Computed values

In the lab, HgS (F-43m) shows a = 5.85 Å (cF8) and a density of 7.73 g/cm³ (β (black), powder). Within GGA-PBEsol, β-mercuric sulfide is found to have a length of lattice vector a of 5.889 Å, a mass density of 7.566 g/cm^3, a mean NN distance of 2.550 Å and a mean interatomic distance between sulfur and its 4 nearest neighbouring atoms of 2.550 Å.
BaSrBi (Imm2) was studied in GGA-PBEsol, where its length of lattice vector a equals 5.131 Å, its lattice constant b equals 5.180 Å, its cell parameter along the c axis equals 18.39 Å, its mass density equals 5.896 g/cm^3, its mean NN distance equals 3.478 Å and its closest atom–atom distance equals 3.439 Å.
Experimentally, SrF2 (Fm-3m) has a = 5.8 Å and a density of 4.24 g/cm³ (theoretical full density). Within GGA-PBE, cubic SrF2 (Fm-3m) is found to have a length of lattice vector a of 5.857 Å, a mass density of 4.152 g/cm^3, a mean NN distance of 2.536 Å and a closest atom–atom distance of 2.536 Å.
N_O (site 3 of 4) in HfSn3O8 (P2/m) (6.25% N-doped) was studied in GGA-PBE, where its length of lattice vector a equals 4.856 Å, its lattice constant b equals 3.238 Å, its cell parameter along the c axis equals 9.709 Å, its average distance from the impurity site to the 3 nearest atoms equals 2.133 Å and its ΔV/V (per-atom volumes) equals 0.996 %.
Within PBE+D3(BJ), I substituting for Te in In3GaTeSe3 (P3m1) (1 in 4) is found to have a length of lattice vector a of 4.051 Å, a cell parameter along the c axis of 16.72 Å, an average distance from the impurity site to the 3 nearest atoms of 2.839 Å and a ΔV/V (per-atom volumes) of 0.362 %.
InGaAlSb3 (P1) was studied in r²SCAN, where its length of lattice vector a equals 4.431 Å, its lattice constant b equals 7.310 Å and its cell parameter along the c axis equals 11.73 Å.
Within r²SCAN, In3GaAlAs5 (Cm) is found to have a length of lattice vector a of 7.268 Å, a lattice constant b of 4.196 Å and a cell parameter along the c axis of 17.34 Å.
As measured, PtSn4 (Ccce) has a = 6.418, b = 11.366, c = 6.384 Å (orthorhombic PtSn4, Ccce setting, diffraction refinement, on the paper's own axes). PtSn4 (Ccce) was studied in GGA-PBE, where its length of lattice vector a equals 6.538 Å, its lattice constant b equals 11.59 Å, its cell parameter along the c axis equals 6.532 Å, its mass density equals 8.994 g/cm^3, its mean NN distance equals 2.832 Å and its closest atom–atom distance equals 2.832 Å.